First-principles data

Calculations on Sr3NBi (Pm-3m) with PBEsol yield a Poisson's ratio (Hill average) of 0.174, a longitudinal speed of sound in a polycrystal of 4.158 km/s, a transverse speed of sound in a polycrystal of 2.612 km/s and an elastic Debye temperature of 282.7 K.
With PBEsol, we obtain for cubic KTaS3 (#221) a Poisson's ratio (Hill average) of 0.281, a longitudinal speed of sound in a polycrystal of 5.638 km/s, a transverse speed of sound in a polycrystal of 3.114 km/s and an elastic Debye temperature of 367.2 K.
Calculations on rock salt potassium iodide with PBE yield a Poisson's ratio (Hill average) of 0.274, a longitudinal speed of sound in a polycrystal of 2.474 km/s, a transverse speed of sound in a polycrystal of 1.380 km/s and an elastic Debye temperature of 127.3 K. As measured, KI (Fm-3m) has a Poisson's ratio of 0.29 (isotropic average of measured elastic constants), a longitudinal speed of sound of 2.62 km/s (at 298 K), a transverse speed of sound of 1.387 km/s (rock salt, single crystal, 298 K, Hill average of single-crystal constants, ultrasonic pulse) and a Debye temperature of 132 K (limit as T approaches 0 K).
With PBEsol, we obtain for cubic LaPb3 (#221) (pressure: 4 GPa) a Poisson's ratio (Hill average) of 0.313, a longitudinal speed of sound in a polycrystal of 3.155 km/s, a transverse speed of sound in a polycrystal of 1.646 km/s and an elastic Debye temperature of 182.1 K.
With PBEsol, we obtain for antiperovskite Ca3NBi a Poisson's ratio (Hill average) of 0.165, a longitudinal speed of sound in a polycrystal of 5.038 km/s, a transverse speed of sound in a polycrystal of 3.190 km/s and an elastic Debye temperature of 368.4 K.
With r2SCAN, we obtain for antifluorite potassium chloroplatinate (#225) a Poisson's ratio (Hill average) of 0.273, a longitudinal speed of sound in a polycrystal of 3.001 km/s, a transverse speed of sound in a polycrystal of 1.678 km/s and an elastic Debye temperature of 187.8 K.
Calculations on rock salt barium monosulfide (#225) (pressure: 1 GPa) with LDA yield a Poisson's ratio (Hill average) of 0.282, a longitudinal speed of sound in a polycrystal of 4.492 km/s, a transverse speed of sound in a polycrystal of 2.475 km/s and an elastic Debye temperature of 263.0 K.
With PBEsol, we obtain for zinc-blende GaN (F-43m) a Poisson's ratio (Hill average) of 0.264, a Vickers hardness (empirical estimate) of 15.88 GPa, a longitudinal speed of sound in a polycrystal of 7.332 km/s, a transverse speed of sound in a polycrystal of 4.151 km/s and an elastic Debye temperature of 610.9 K. When it is measured, the Knoop hardness is 1830 kgf/mm², or 17.95 GPa (zincblende). When GaN (P63mc) is measured, the longitudinal speed of sound is 7.799 km/s (single crystal, average of measured single-crystal elastic constants) and the transverse speed of sound is 4.444 km/s (single crystal, average of measured single-crystal elastic constants). When GaN (wurtzite, P63mc) is measured, the Poisson's ratio is 0.23 and the Debye temperature is 600 K.
Calculations on cubic potassium fluoride (KF) (#225) (pressure: 15 GPa) with PBE yield a Poisson's ratio (Hill average) of 0.386. Measurements on KF (rock salt, Fm-3m) at ambient pressure find a Poisson's ratio of 0.27 (298 K, Hill average of single-crystal constants, ultrasonic pulse).
With PET-OMAD-S (machine-learned potential), we obtain for 3C-gallium monophosphide a Poisson's ratio (Hill average) of 0.260, a longitudinal speed of sound in a polycrystal of 5.761 km/s, a transverse speed of sound in a polycrystal of 3.281 km/s and an elastic Debye temperature of 399.3 K. When it is measured, the Poisson's ratio is 0.307 (zincblende), the longitudinal speed of sound is 6.33 km/s, the transverse speed of sound is 3.75 km/s and the Debye temperature is 446 K (sphalerite).
Calculations on cubic BAs (F-43m) (at 12 GPa) with PBEsol yield a Poisson's ratio (Hill average) of 0.196, a longitudinal speed of sound in a polycrystal of 8.168 km/s, a transverse speed of sound in a polycrystal of 5.022 km/s and an elastic Debye temperature of 709.2 K. Experimentally, BAs (cubic, F-43m) at ambient pressure has a Poisson's ratio of 0.22. Experimentally, BAs (zincblende, F-43m) at ambient pressure has a Debye temperature of 800 K.
Calculations on zinc blende boron monophosphide with PBEsol yield a Poisson's ratio (Hill average) of 0.135, a longitudinal speed of sound in a polycrystal of 11.35 km/s, a transverse speed of sound in a polycrystal of 7.371 km/s and an elastic Debye temperature of 1065 K. Experiment gives it a Poisson's ratio of 0.19 and a Debye temperature of 985 K.
With PBEsol, we obtain for NbMoN2 (Pmm2) a Poisson's ratio (Hill average) of 0.256, a longitudinal speed of sound in a polycrystal of 8.515 km/s, a transverse speed of sound in a polycrystal of 4.874 km/s and an elastic Debye temperature of 742.0 K.
With PET-OMAD-S (machine-learned potential), we obtain for rock salt rubidium iodide (#225) a Poisson's ratio (Hill average) of 0.304, a longitudinal speed of sound in a polycrystal of 2.202 km/s, a transverse speed of sound in a polycrystal of 1.169 km/s and an elastic Debye temperature of 106.6 K. In experiments on it, the Poisson's ratio is 0.303 (isotropic average of measured elastic constants), the longitudinal speed of sound is 2.24 km/s (B1, polycrystal), the transverse speed of sound is 1.2 km/s (at 298 K) and the Debye temperature is 115 K (measured at about half the Debye temperature).
Calculations on PbF2 (Fm-3m) with PBEsol yield a Poisson's ratio (Hill average) of 0.357, a longitudinal speed of sound in a polycrystal of 3.697 km/s, a transverse speed of sound in a polycrystal of 1.742 km/s and an elastic Debye temperature of 226.9 K. In experiments on PbF2 (Fm-3m), the Poisson's ratio is 0.33 (β), the longitudinal speed of sound is 3.407 km/s (fluorite, single crystal, 298 K, Hill average of single-crystal constants, resonance), the transverse speed of sound is 1.717 km/s (fluorite, single crystal, 300 K, Hill average of single-crystal constants, ultrasonic pulse) and the Debye temperature is 221.2 K (fluorite, 300 K, from elastic constants, from room-temperature elastic constants, Hill average, ultrasonic pulse).
Calculations on cubic dilithium sulfide with PBE yield a Poisson's ratio (Hill average) of 0.180, a longitudinal speed of sound in a polycrystal of 7.181 km/s, a transverse speed of sound in a polycrystal of 4.486 km/s and an elastic Debye temperature of 590.4 K.
Calculations on antifluorite dipotassium selenide (#225) with PBEsol yield a Poisson's ratio (Hill average) of 0.290, a longitudinal speed of sound in a polycrystal of 3.529 km/s, a transverse speed of sound in a polycrystal of 1.918 km/s and an elastic Debye temperature of 192.3 K.
With r2SCAN, we obtain for WMoIrCu (Pmm2) a Poisson's ratio (Hill average) of 0.330, a longitudinal speed of sound in a polycrystal of 5.309 km/s, a transverse speed of sound in a polycrystal of 2.676 km/s and an elastic Debye temperature of 368.1 K.
With PBEsol, we obtain for YNiSb (F-43m) a Poisson's ratio (Hill average) of 0.245, a longitudinal speed of sound in a polycrystal of 5.031 km/s, a transverse speed of sound in a polycrystal of 2.922 km/s and an elastic Debye temperature of 352.3 K.